First-principles data

DFT-PBE predicts that orthorhombic Al2O3 (Pnnm, no. 58) (remark: without LO-TO splitting) has a highest-frequency Γ mode without LO–TO splitting of 1151 cm-1. Experiment gives Al2O3 (corundum, R-3c) a highest zone-centre phonon of 751 cm⁻¹ (ceramic, Raman backscattering). DFT-PBEsol predicts that orthorhombic TaZrYLu (Pmm2, no. 25) (-2.25% (001) biaxial strain) has an atomic volume of 23.0 A^3/atom. DFT-PBE gives tetragonal PbSi4Ge5 (I-4m2, no. 119) (remark: doubtful: it includes the strain energy of another functional's geometry) a formation enthalpy of 0.13 eV/atom. DFT-PBEsol gives monoclinic Al3ScO6 (Cm, no. 8) (+2.4% (100) biaxial strain) a hole conductivity effective mass (directional harmonic mean) of 4.265 m_e, a strain energy of 10.33 meV per atom and a mean in-plane stress (negative in compression) of 6.686 GPa. PET-MAD-S 1.6 (machine-learned potential) predicts that cubic Ru2CuP2I2 (F-43m, no. 216) (+1% [111] uniaxial strain, lateral dimensions fixed) has a strain energy of 0.782 meV per atom and a tension-positive uniaxial stress of 1.140 GPa. DFT-PBEsol predicts that AgCrS2 (C2/m) has an atomic volume of 18.0 A^3/atom. As measured, AgCrS2 (R3m) has a volume of 18.11 Å³/atom (diffraction). DFT-PBEsol predicts that cubic AuCs2AsCl6 (Fm-3m, no. 225) has an atomic volume of 27.1 A^3/atom. hybrid DFT (HSE06) predicts that tetragonal Zr2BiNaO6 (P4/mmm, no. 123) has a theoretical VBM–CBM gap of 3.21 eV. PET-OMAD-S (machine-learned potential) gives 4H-Ge (P63/mmc, no. 194) ((0001) biaxial strain, ε∥ = -4.5%, ε⊥ = 0) (remark: without LO-TO splitting) a highest-frequency Γ mode without LO–TO splitting of 315 cm-1. Experiment gives unstrained Ge (Fd-3m) a highest zone-centre phonon of 301 cm⁻¹ (Raman spectroscopy). hybrid DFT (HSE06) gives monoclinic ordered SnS0.125Se0.875 (Pm, no. 6) a theoretical VBM–CBM gap of 1.07 eV. PET-OMat-S (machine-learned potential) gives rutile TiO2 (at 5 GPa) an atomic volume of 10.5 A^3/atom. Experimentally, TiO2 (P42/mnm) at ambient pressure has a volume of 10.39 Å³/atom (300 K, diffraction). DFT-PBEsol gives rhombohedral AlGaIn2As4 (R3m, no. 160) a unit cell dimension a of 4.162 Å, a cell parameter along the c axis of 40.78 Å, a theoretical density of 5.098 g/cc and an average nearest-neighbour interatomic distance of 2.513 Å. DFT-PBEsol predicts that trigonal Ba2NF (P-3m1, no. 164) ((0001) biaxial strain, ε∥ = +4.5%, ε⊥ = 0) has a CBM effective mass of 0.30 m_e. DFT-PBEsol gives monoclinic ScInO3 (C2/m, no. 12) an atomic volume of 12.6 A^3/atom. DFT (r2SCAN) gives tetragonal Co2Hg2OF6 (I41/amd, no. 141) a theoretical gap between occupied and unoccupied bands at the sampled k-points (may overestimate the band gap, reported as 0 below 0.1 eV) of 0.00 eV. DFT-PBE predicts that cubic Co4WTi (F-43m, no. 216) (-2% uniaxial strain parallel to [110]) has an atomic volume of 12.0 A^3/atom. optB88-vdW gives tetragonal Na2Ag2PF (P4mm, no. 99) (at 10 GPa) a N(E) within ~0.2 eV of EF of 0.249 states/eV per atom. DFT-PBEsol gives alpha-Ge3N4 (-2% (10-10) biaxial strain) a cell parameter along the c axis of 5.832 Å, a theoretical density of 5.345 g/cc, an average nearest-neighbour interatomic distance of 1.820 Å, a distance from nitrogen to the closest atom in its first coordination shell of 1.809 Å, a longest N–neighbour distance in the first coordination sphere of 1.848 Å and an ε⊥ (normal to the (10-10) plane) of 1.516 %. Experimentally, unstrained Ge3N4 (P31c) has a = 8.202, c = 5.941 Å (powder). Experimentally, unstrained Ge3N4 (α, P31c) has a density of 5.25 g/cm³. DFT-PBEsol gives orthorhombic Bi2AuSb2 (Aea2, no. 41) (fixed AuSn2Sb2 cell) an average nearest-neighbour interatomic distance of 2.868 Å and an avg. NN distance at the Bi site (4 neighbors) of 3.031 Å. PW91 predicts that orthorhombic ordered Ga0.75Al0.25P (Amm2, no. 38) has an atomic volume of 21.1 A^3/atom. B3LYP predicts that trigonal Cd6S5Se (P3m1, no. 156) has a theoretical direct gap Eg,dir of 2.130 eV. PBE0@PBE gives rock salt SrS a theoretical VBM–CBM gap of 4.24 eV. Experimentally, SrS (Fm-3m) has a band gap of 4.1 eV. optB88-vdW gives rhombohedral ReSSe (R3m, no. 160) a K0 of 42 GPa. DFT-PBE predicts that HfO2 (Pca21) (+1.6% uniaxial strain along [010]) has a hole conductivity effective mass (directional harmonic mean) of 1.841 m_e. MACE-MPA-0 (machine-learned potential) gives CoPtCu (I4mm) a Voigt–Reuss–Hill shear modulus of 78.11 GPa, a Young's modulus (Voigt–Reuss–Hill average) of 204.0 GPa, a c11 of 309.4 GPa, a c12 of 86.43 GPa, a c13 of 142.8 GPa and a c33 of 216.4 GPa. DFT (r2SCAN) gives antiperovskite ZnCo3N (remark: doubtful: it includes the strain energy of another functional's geometry) a formation enthalpy of -0.09 eV/atom. DFT (LDA) predicts that hexagonal Au5Ba (P6/mmm, no. 191) (+1.5% uniaxial strain parallel to [1-100]) (remark: doubtful: the k-mesh, or the interpolation on it, may be too coarse) has a N(E) within ~0.2 eV of EF of 0.473 states/eV per atom. CHGNet 0.3.0 (machine-learned potential) gives tetragonal ordered Hf0.25Zr0.75O2 (P-4m2, no. 115) an atomic volume of 14.7 A^3/atom. MACE-MPA-0 (machine-learned potential) gives tetragonal SnCdO2 (I4mm, no. 107) an atomic volume of 18.8 A^3/atom. DFT (LDA) gives orthorhombic SnHfO4 (Cmmm, no. 65) (under +1.5% shear between [010] and [001]) a theoretical direct gap Eg,dir of 2.225 eV. DFT (r2SCAN) gives monoclinic ZnCdMg2O4 (Pm, no. 6) (remark: doubtful) a hole conductivity effective mass (directional harmonic mean) of 0.994 m_e. PBE+U predicts that NaCrW2O8 (P2/c) has a unit cell dimension a of 9.981 Å, a lattice constant b of 5.800 Å, a cell parameter along the c axis of 5.083 Å and a cell angle beta (conventional cell) of 90.80 °.